With r2SCAN+rVV10, we obtain for TaS₂ (space group P6̄m2, No. 187) a formation energy of -1.21 eV/atom. When TaS2 (P63/mmc) is measured, the formation enthalpy is -354 kJ/mol (powder, Kubaschewski's thermochemical tables).
Calculations on a (101̄0) slab of soluble anhydrite (CaSO₄) (space group P6₂22, No. 180) with r2SCAN yield a surface energy of 0.39 J/m2.
Calculations on the (0001) surface of Hf3Ti2Al3 (space group R-3m) with r2SCAN yield a surface energy of 1.92 J/m2.
Calculations on MoRu₂ (space group Cmcm, No. 63) with r2SCAN yield a shear modulus of 150 GPa and a Young's modulus of 388 GPa.